Simulation summary

Crystal & Space group & Case & Functional & Remark & E_vac − E_CBM [eV] & observed \\
\hline
trigonal NiP2O6 & P-31m, no. 162 & (11-20) surface plane, 9.0 Å thick film & r²SCAN & not the ground state & 5.4 & - \\
InAlS3 & Cm & sheet, 2 layers & PBE+D3(BJ) & doubtful & 5.3 & - \\
orthorhombic LiSbF2Br2 & Pmn21, no. 31 & (100) surface plane, 5.9 Å thick film & PBE0@PBE & - & 3.0 & - \\
tetragonal ordered Zr0.5Ti0.5O2 & I-4m2, no. 119 & (100) surface plane, 7.8 Å thick film & GGA-PBE & - & 3.8 & - \\
β-Ga2Se3 & Cc, no. 9 & (010) surface plane, 18.0 Å thick film & HSE06@PBE & - & 4.0 & - \\
orthorhombic SrZrO3 & Pnma, no. 62 & (001) surface plane, 8.6 Å thick film & r²SCAN & - & 2.0 & - \\
rhombohedral Ga5PAs2Sb2 & R3m, no. 160 & (11-20) surface plane, 8.2 Å thick film & GGA-PBEsol & - & 4.1 & - \\
monoclinic RbAuI3 & C2/m, no. 12 & (100) surface plane, 5.9 Å thick film & r²SCAN & - & 4.3 & - \\
thortveitite-type In2Ge2O7 & - & (110) surface plane, 10.6 Å thick film & GGA-PBE & - & 5.9 & - \\
WMoSe4 & Pmma & sheet, 1 layer & r²SCAN+D3(BJ) & - & 3.8 & - \\
zinc-blende AlP & F-43m & (110) surface, 7.7 Å film & HSE & - & 4.2 & - \\
trigonal ScGaS3 & P3m1, no. 156 & two-dimensional structure, 1-layer & r²SCAN & doubtful & 6.0 & - \\
wurtzite InSb & - & (10-10) surface plane, 8.0 Å thick film & HSE06+D3(BJ) & - & 3.7 & InSb (F-43m): electron affinity 4.59 eV \\
α-HfNBr & - & two-dimensional structure, 1-layer & r²SCAN+rVV10 & - & 3.9 & - \\
MoS2 & - & neutral sulfur vacancy (V_S) in a sheet, +1.5% in-plane biaxial strain, 36-atom supercell & GGA-PBE & - & 4.7 & - \\
Ga2AlP3 & I-4m2 & (100) surface, 5.8 Å film & r²SCAN & - & 5.1 & - \\